Computed values

C2HgN2 (I-42d) | r2SCAN+rVV10 | volume: 20 Å³/atom; vs experimental value: volume 20.64 Å³/atom (diffraction)
Zn4TeSeCl4 (C2/m) | PBEsol+D3(BJ) | density of states within about 0.4 eV of the Fermi level: 0.086 states/eV per atom
NiAs-type magnesium selenide (P6_3/mmc) | DFT-LDA | energy relative to the zinc blende structure: -48.82 meV/atom
ZnHg3S2Te2 (Pmm2), under biaxial strain of -2.4% in the (001) plane | r2SCAN meta-GGA | volume: 28 Å³/atom
Zn3Cd3S2Te4 (P3m1) | DFT (PBEsol) | volume: 28 Å³/atom
MgBeGe2P4 (I-4), -3.6% biaxial strain in the (001) plane | r2SCAN meta-GGA | static permittivity: 11
barium aluminum silicide (Ba2AlSi) (Amm2) | r2SCAN meta-GGA | energy of formation: -0.4 eV/atom
calcium palladium fluoride (CaPdF6) (Fm-3m), under biaxial strain of +2% in the (111) plane | DFT (PBEsol) | energy relative to the unstrained cell: 1.812 meV/atom | mean in-plane stress, positive in tension: 0.841 GPa
Bi2Ti4O11 (bismuth tetratitanate) (C2/m), under biaxial strain of +1% in the (001) plane | r2SCAN meta-GGA | energy relative to the unstrained cell: 2.120 meV/atom | mean in-plane stress, positive in tension: 2.762 GPa
ZnS (zinc sulfide) (P6_3mc) | HSE06 hybrid DFT | volume: 20 Å³/atom; vs experimental value: volume 19.78 Å³/atom (16-layer polytype, diffraction)
WTaCN (Pmn2_1) | mBEEF | density of states within about 0.2 eV of the Fermi level: 0.264 states/eV per atom
Cd3In2GaP3Se3 (Cm), +1.6% biaxial strain in the (010) plane | DFT (PBEsol) (remark: without LO-TO splitting) | top optical phonon: 337 cm-1
magnesium ruthenium hydride (Mg2RuH6) (Fm-3m) | DFT (PBEsol) | shear modulus (Hill average): 56.62 GPa | Young's modulus (Hill average): 137.9 GPa | elastic constant C11: 156.6 GPa | elastic constant C12: 44.08 GPa | elastic constant C44: 56.85 GPa
magnesium cadmium zinc selenide (MgCd3Zn2Se6) (P3m1), under biaxial strain of +0.8% in the (11-20) plane | DFT (PBEsol) | volume: 26 Å³/atom
zirconium niobium germanide (ZrNbGe) (I4/mmm) | rVV10 | density of states within about 0.4 eV of the Fermi level: 0.540 states/eV per atom
actinium rhodium hydride (AcRhH6) (R-3m), under biaxial strain of -2% in the (0001) plane | DFT (PBEsol) | volume: 9 Å³/atom